C16H13NO2 (P-1): theory against experiment

### Volume
| source | value | notes |
|---|---|---|
| PBEsol+D3(BJ) | 8.233 Å³/atom | calculated |
| r²SCAN+rVV10 | 8.98 Å³/atom | calculated |
| rVV10 | 8.637 Å³/atom | calculated |
| experiment | 8.84 Å³/atom | 150 K, diffraction |